| compound | symmetry | system | functional | V/N [Å^3/atom] | measured |
|---|---|---|---|---|---|
| Ga₃Al₃P₅As | P3m1 | (0001) in-plane biaxial strain of -0.5% | GFN1-xTB (tight binding) | 22 | - |
| ordered W₀.₅Mo₀.₅Se₀.₂₅S₁.₇₅ | Cm | (100) in-plane biaxial strain of +1% | PBE+D3(BJ) | 18 | - |
| LaGa₂ | P6/mmm | (0001) in-plane biaxial strain of +1.5% | r2SCAN | 25 | unstrained LaGa2 (P6/mmm): volume 23.72 Å³/atom (293 K, diffraction) |
| WNb₂ | P3̄m1 | - | PBE | 17 | - |